Benchmark for SrTl (Pm-3m)

Volume: calculated: GGA-PBE 34.96 Å³/atom; DFT-LDA 30.83 Å³/atom; WC 33.08 Å³/atom; PBEsol+D3(BJ) 30.59 Å³/atom; PET-OMat-S (machine-learned potential) 34.85 Å³/atom; r2SCAN+rVV10 32.78 Å³/atom; PBE+D3 34.06 Å³/atom; r²SCAN 33.64 Å³/atom; r2SCAN+D3(BJ) 32.78 Å³/atom; GGA-PBEsol 32.56 Å³/atom; SevenNet-l3i5 (machine-learned potential) 34.81 Å³/atom; PW91 34.37 Å³/atom; MACE-MPA-0 (machine-learned potential) 34.94 Å³/atom; PET-OMAD-S (machine-learned potential) 32.67 Å³/atom | lab: 32.58 Å³/atom (diffraction); 32.92 Å³/atom (diffraction)
Lattice constant a: calculated: GGA-PBE 4.116 Å; r²SCAN 4.068 Å; GGA-PBEsol 4.023 Å | lab: 4.02 Å (B2); 4.032 Å (CsCl type (B2), X-ray diffraction); 4.038 Å (B2)